PBEsol predicts that Li2AuBi (Cmcm) has a mean atomic volume of 20.3 Å³/atom. Experimentally, Li2AuBi (F-43m) has a volume of 18.38 Å³/atom (diffraction).

PBEsol predicts that Ag3Al5 (Cm) (+1% biaxial strain in the (001) plane) has a mean atomic volume of 16.4 Å³/atom.

MACE-MPA-0 (machine-learned potential) predicts that BaCaTi2O6 (Amm2) has a mean atomic volume of 12.7 Å³/atom.

r²SCAN predicts that Pb5MgSe3Te3 (P3m1) (-3% biaxial strain in the (11-20) plane) has a mean atomic volume of 29.6 Å³/atom.

rev-vdW-DF2 predicts that niobium diselenide (NbSe2) (C2/m) has a mean atomic volume of 21.5 Å³/atom. As measured, NbSe2 (P-6m2) has a volume of 21.56 Å³/atom (diffraction).

HSE06 gives Mg2GaAl2 (P2/m) a mean atomic volume of 18.8 Å³/atom.

rev-vdW-DF2 gives selenium trioxide (SeO3) (P-42_1c) (at 2 GPa) a mean atomic volume of 13.8 Å³/atom. When SeO3 (P-421c) at ambient pressure is measured, the volume is 15.32 Å³/atom (diffraction).

LDA gives gallium (Ga) (Pa-3) a mean atomic volume of 17.5 Å³/atom. In experiments on Ga (Cmcm), the volume is 18.63 Å³/atom (220 K, diffraction).

PBEsol gives K2AgLaCl6 (Fm-3m) a mean atomic volume of 31.0 Å³/atom.

CHGNet 0.3.0+D3(BJ) (machine-learned potential) predicts that Bi3NbO7 (C222_1) (+1.6% biaxial strain in the (010) plane) has a mean atomic volume of 15.1 Å³/atom.

r²SCAN predicts that calcium fluoride (CaF2) (Fm-3m) (+0.5% uniaxial strain along [111]) has a mean atomic volume of 13.4 Å³/atom. Experiment gives unstrained CaF2 (Fm-3m) a volume of 13.50 Å³/atom (100 K, diffraction).

r2SCAN+SOC predicts that VPt4Si5 (P3m1) (+1.6% biaxial strain in the (0001) plane) has a mean atomic volume of 16.4 Å³/atom.

r2SCAN+D3(BJ)+SOC predicts that S2As2O9 (P2_1/c) has a mean atomic volume of 13.8 Å³/atom. Experimentally, it has a volume of 14.13 Å³/atom (diffraction).

r²SCAN predicts that Sc2Cu6Ge (C2/m) (+1.5% uniaxial strain along [100]) has a mean atomic volume of 14.4 Å³/atom.

SevenNet-0 (machine-learned potential) predicts that LiSr2AgP2 (P-6m2) has a mean atomic volume of 23.1 Å³/atom.

rVV10 predicts that C8H7SbTe2 (P2_1) (-1.5% biaxial strain in the (001) plane) has a mean atomic volume of 14.0 Å³/atom.

PBEsol predicts that TiNb3Co7Ag (R3m) has a mean atomic volume of 12.7 Å³/atom.

r²SCAN gives Cu2InAlO4 (P2/m) (+0.5% biaxial strain in the (100) plane) a mean atomic volume of 11.8 Å³/atom.

rev-vdW-DF2 gives HfPtSe4 (P1) a mean atomic volume of 23.6 Å³/atom.

vdW-DF-C09 predicts that ZrRhGa (P-62m) has a mean atomic volume of 16.7 Å³/atom.

SevenNet-l3i5 (machine-learned potential) gives HfNiSi3 (P2/m) a mean atomic volume of 14.8 Å³/atom.

r²SCAN gives La2TaNbN4O2 (Pm) a mean atomic volume of 13.4 Å³/atom.

mBEEF predicts that PdPtNiSi3 (Pmm2) has a mean atomic volume of 14.1 Å³/atom.

r²SCAN gives copper zinc silicon sulfide (Cu2ZnSiS4) (Pc) (-4.5% biaxial strain in the (001) plane) a mean atomic volume of 17.1 Å³/atom. When unstrained Cu2ZnSiS4 (Pmn21) is measured, the volume is 18.26 Å³/atom (296 K, diffraction).